First-principles data

* ScInAl₂O₆ (#146): PBEsol volume per atom 10.0 Å³ per atom
* LaAuIn (#189): PET-OMat-S (machine-learned potential) volume per atom 25.9 Å³ per atom [expt.: volume 24.79 Å³/atom (diffraction)]